At the PET-OMat-S (machine-learned potential) level, Ir3Ni (Pmmm) shows a Voigt–Reuss–Hill shear modulus of 158.0 GPa, a Young's modulus E in the Hill approximation of 403.7 GPa, a Poisson's ratio (Hill) of 0.277, a speed of sound (longitudinal, polycrystalline) of 5.157 km/s, a transverse acoustic velocity vT in polycrystalline form of 2.863 km/s and an elastic-constant Debye temperature TD of 396.9 K.
According to PBEsol, the (010) surface plane of CdHgSe₂ (Cm) (8.7 Å film) has a surface energy γ of 0.3 J/m².
At the r²SCAN level, the (010) surface plane of Tl₂HgSe₂ (Pbam) (5.7 Å film) shows a nearest-neighbor distance averaged over all atoms of 2.639 Å, a geometric slab thickness excluding atomic radii of 4.391 Å and a separation of the closest pair of atoms of 2.445 Å.
At the SevenNet-0 (machine-learned potential) level, a neutral Mo-on-Pt antisite in Mo2CrPtN (P4/mmm) (30-atom cell, from the pure elements) shows an E_form of 0.3 eV.
According to HSE06+D3(BJ), Ta2W2Se7Te (Pm) has a N(E) within ~0.4 eV of EF of 0.322 states/eV per atom.
According to HSE06, Zr substituting for Fe in FeGe2 (I4/mcm) (1 in 8) (remark: doubtful) has a total spin magnetic moment of the cell of 14.03 Bohr magnetons.
According to HISS, the (010) surface plane of CdHgZnSe₃ (Cm) (6.3 Å film) has an electron affinity (EA) of 3.9 eV.
At the r²SCAN level, Cu substituting for Al in B2 RuAl (Pm-3m) (1 in 16) shows a lattice parameter a of 2.979 Å, an average distance from the dopant site to its 8 nearest neighbors of 2.556 Å and a ΔV_atom/V_atom of -0.317 %.
At the r²SCAN level, a neutral missing Ti atom in YTiNO₂ (I2₁2₁2₁) (40-atom cell) shows a total spin magnetic moment of the cell of 2 Bohr magnetons and a maximum local spin moment of 0.351 Bohr magnetons.
At the PBEsol level, Co3PtNi3 (P63/m) shows a N(E) within ~0.4 eV of EF of 1.135 states/eV per atom, a spin polarization near the Fermi level of -67.19 %, a Voigt–Reuss–Hill shear modulus of 96.92 GPa, a Young's modulus E in the Hill approximation of 256.1 GPa, a stiffness matrix element C11 of 387.6 GPa and a stiffness matrix element C12 of 181.4 GPa.
According to r²SCAN+D3(BJ), Y₃Au₇Ga₄ (P-1) has a N(E) within ~0.4 eV of EF of 0.445 states/eV per atom.
According to BEEF-vdW, elemental iron (R-3m) has a N(E) within ~0.2 eV of EF of 1.439 states/eV per atom and a mean magnitude of the group velocity on the Fermi surface of 2.883 10⁵ m/s.
At the BEEF-vdW level, BiIn₂Sb₃Te₉ (Cm) (remark: doubtful: the gap is so narrow that the bands may be crossed or inverted) shows a theoretical VBM–CBM gap of 0.0 eV.
According to AM05, a neutral Hf-on-Ir antisite in HfZrMoIr (F-43m) (32-atom cell) has a N(E) within ~0.4 eV of EF of 0.686 states/eV per atom.
At the r²SCAN level, Nb substituting for Ca in CaGa₄O₇ (C2/c) (1 in 4) shows a lattice parameter a of 12.95 Å, a cell parameter along the b axis of 9.110 Å, a c lattice constant of 5.615 Å, an average distance from the dopant site to its 5 nearest neighbors of 2.166 Å and a ΔV_atom/V_atom of -0.902 %.
According to r²SCAN+rVV10, Cl substituting for Se (site 2 of 2) in NaCrSe2 (R3m) (1 in 14) has a total spin magnetic moment of the cell of 22 Bohr magnetons and a maximum local spin moment of 3.285 Bohr magnetons.
According to DD-RSH-CAM, a neutral missing H atom (site 3 of 3) in CaB₂H₈ (P4₂/m) (44-atom cell) has a theoretical gap between the highest occupied and lowest unoccupied levels of 3.915 eV, a total spin magnetic moment of the cell of 1 Bohr magnetons and a maximum local spin moment of 0.331 Bohr magnetons.
According to LDA, the (11-20) surface of NiCu3Al3 (R3m) (5.4 Å film) (remark: doubtful: it includes the strain energy of another functional's geometry) has a surface energy γ of 1.6 J/m².
According to HSE06, the (110) surface plane of C54 titanium disilicide (Fddd) (4.1 Å film) has a work function of 3.8 eV. In the lab, TiSi2 (Fddd) shows a work function of 3.95 eV.
At the HSE06+D3(BJ) level, an isolated sheet of ZnBi₂F₁₂ (P-1) (1 layer) shows an ionisation energy of 12.2 eV.
At the PBEsol level, the (100) surface plane of HfZrN₂ (Pmmn) (14.1 Å film) shows a surface energy γ of 2.8 J/m².
According to LDA, Cd substituting for Mg (14-fold site) in Mg₃Ag₄Al (I4/mmm) (1 in 15) has a N(E) within ~0.4 eV of EF of 0.244 states/eV per atom.
According to EAM (force field), Fe3Pd5 (Cmmm) has a volume per atom of 14 Å3/atom.
According to GAM, Ru₂CuCo₂ (Cm) has a magnetic moment per atom of 0.8 μB/atom.
According to r²SCAN, a neutral Pd-on-Bi antisite in Pd9AgBi2 (P4/mmm) (24-atom cell, from the pure elements) has an E_form of 1.1 eV.
According to PBEsol, Pt substituting for Pd (site 1 of 7) in Mo3Pd13 (Amm2) (1 in 26) has a N(E) within ~0.4 eV of EF of 0.910 states/eV per atom.
According to PET-OMAD-S (machine-learned potential), B substituting for C (site 3 of 3) in Ta₃Mo₅C₄N₄ (Cm) (1 in 8) has an energy of substitution of 0.5 eV.
At the MS-B86bl level, the (100) surface plane of Nb₅Fe (Cmmm) (9.1 Å film) (remark: doubtful: it includes the strain energy of another functional's geometry) shows a surface energy γ of 2.3 J/m².
At the PBEsol level, Ag₈Al₇Sn (Cm) (far pair) (remark: doubtful) shows a defect pairing energy (negative when pairing is favourable) of -0.166 eV.
According to MS-B86bl, substitutional Pt in hexagonal diamond elemental silicon (P6₃/mmc) (1 in 48) has a theoretical largest eigenvalue gap in the neighborhood of the Fermi level of 0.341 eV and a theoretical gap between the highest occupied and lowest unoccupied levels of 0.341 eV. Experiment gives undoped Si (4-layer polytype, P63/mmc) a band gap of 1.2 eV (optical transmission).
At the r²SCAN level, a neutral B interstitial in tungsten tetraboride (P6₃/mmc) (40-atom cell) shows a max. displacement of host atoms of 0.053 Å.
At the LDA level, Pb substituting for Mo in MoFe2Al (Fm-3m) (1 in 8) (remark: not the ground state; doubtful: it includes the strain energy of another functional's geometry) shows an energy of substitution of 1.8 eV.